Calculated properties

The 189Os Mössbauer spectrum of CuOsF6 [P-31c] was studied in r2SCAN, where its Os quadrupole coupling constant equals 3.66 mm/s, its osmium electric field gradient (Vzz) equals 5.15 ×10²¹ V/m² and its asymmetry parameter η of the Os EFG tensor equals 0.00.
Within r2SCAN, tetragonal Ni2Pt9Au [P4/mmm] is found to have an abs(CQ) for Au of 30.6 MHz and a highest pure quadrupole resonance frequency of gold of 15.3 MHz.
Within GW (G₀W₀@HSE06), monoclinic Cu2GeSe3 [Cc] is found to have a calculated bandgap of 0.50 eV. Experiment gives it a band gap of 0.81 eV (300 K, optical absorption edge).
Within r2SCAN, recoil-free γ-ray resonance absorption by iridium-193 in monoclinic La8CoRhIr2 [P2/m] is found to have an electric quadrupole splitting at the iridium nucleus of -2.98 mm/s, an iridium electric field gradient (Vzz) of -18.2 ×10²¹ V/m² and an asymmetry parameter η of the Ir EFG tensor of 0.60.